Simulation summary

## Cu2NiSiO4 in P2/m
PBEsol+SOC results
effective mass of electrons: 1.70 m_0

## CO2 in C2/c
PET-OMAD-S+D3(BJ) (machine-learned potential) results
remark: without LO-TO splitting
highest-frequency Γ mode without LO–TO splitting: 2381 cm-1
experiment: CO2 (alpha-CO2 (cubic), Pa-3): highest zone-centre phonon = 2344 cm⁻¹ (film, 65 K, infrared transmission spectroscopy)

## Ba2Cd2O2SeTe in P3m1
GGA-PBEsol results
K_0: 47 GPa

## Sc2NiZnSi2 in Pmm2
PET-OMat-S (machine-learned potential) results
formation energy per atom: -0.7 eV per atom

## AgTlGeBr6 in P312
SevenNet-l3i5 (machine-learned potential) results
K_0: 13 GPa

## In2NP in Pmn21
r²SCAN results
formation energy per atom: -0.1 eV per atom

## AlIn2N3 in Imm2
r²SCAN results
D_calc: 6.045 g/cc
nearest-neighbor distance averaged over all atoms: 1.981 Å
a-axis lattice constant: 3.360 Å
unit cell dimension b: 10.17 Å
cell length c: 4.800 Å
average nearest-neighbor distance at the 4-coordinate In site: 2.158 Å

## PbCdSn2Se4 in P2/m
GGA-PBEsol results
cell volume per atom: 26 Å^3/atom

## NbRh2 in Cmcm
HSE results
calculated band gap: 0.0 eV

## MgAg2 in C2/c
PET-MAD-S 1.6 (machine-learned potential) results
cell volume per atom: 18 Å^3/atom

## In2AlP2As in I-4m2, (001) plane strained biaxially by +1.6%
GGA-PBEsol results
cell volume per atom: 25 Å^3/atom

## CaRh2TlSn in I4mm, at a pressure of 5 GPa
optB86b-vdW results
density of states within about 0.2 eV of the Fermi energy: 0.422 states/eV per atom

## Ca3Mn2O5 in Immm
GGA-PBEsol results
magnetic moment per atom: 0.6 μ_B/atom

## K2RuClBr5 in I4mm
r²SCAN results
remark: doubtful: it relaxed to a cell whose proportions differ from the given one's by over 8%
largest atomic spin magnetic moment: 1.455 Bohr magnetons

## Sc2Co3Ga in R-3m, at a pressure of 5 GPa
rVV10 results
cell volume per atom: 14 Å^3/atom

## La2CuAu in Amm2, constrained to the La2PtAu lattice
vdW-DF-C09 results
density of states within about 0.2 eV of the Fermi energy: 0.882 states/eV per atom
Fermi-surface average of v_F: 3.162 10⁵ m/s

## CdO in I4/m
LDA results
calculated minimum direct energy gap: 0.209 eV
experiment: CdO (Fm-3m): smallest direct gap = 2.3 eV (approximate)

## ilmenite-type MnNiO3 in R-3, (0001) plane strained biaxially by -1%
PET-OMat-S (machine-learned potential) results
cell volume per atom: 10 Å^3/atom

## CdAlGaSe3Te in P1
GGA-PBEsol results
softest optical mode frequency at q = 0 (negative if unstable): 56.73 cm-1
relative permittivity ε_r (electronic contribution, averaged over directions): 7.650
directionally averaged long-wavelength refractive index: 2.766

## CaZnC2N4 in R-3m, (1,1) superlattice
PET-OMat-S (machine-learned potential) results
Hill shear modulus: 16.27 GPa
Hill-averaged Young's modulus: 45.77 GPa
elastic stiffness coefficient c11: 84.10 GPa
elastic stiffness coefficient c12: 65.97 GPa
elastic stiffness coefficient c13: 59.43 GPa
elastic stiffness coefficient c33: 272.3 GPa

## ordered Bi2S0.5Se2.5 in C2/m
PET-MAD-S 1.6 (machine-learned potential) results
remark: without LO-TO splitting
highest-frequency Γ mode without LO–TO splitting: 198 cm-1

## CsRb2ScP2O8 in P-3m1
GGA-PBEsol results
K_0: 67 GPa

## Y3Li2Ag in P4/mmm
r²SCAN results
D_calc: 4.266 g/cc
nearest-neighbor distance averaged over all atoms: 3.181 Å
a-axis lattice constant: 3.692 Å
cell length c: 11.10 Å
average nearest-neighbor distance at the 8-coordinate Li site: 3.229 Å

## MnIrCoGe in F-43m
PBEsol+DMFT results
largest long-lived d-shell local moment in the paramagnetic state: 3.596 Bohr magnetons
largest equal-time local magnetic moment of any d shell: 3.747 Bohr magnetons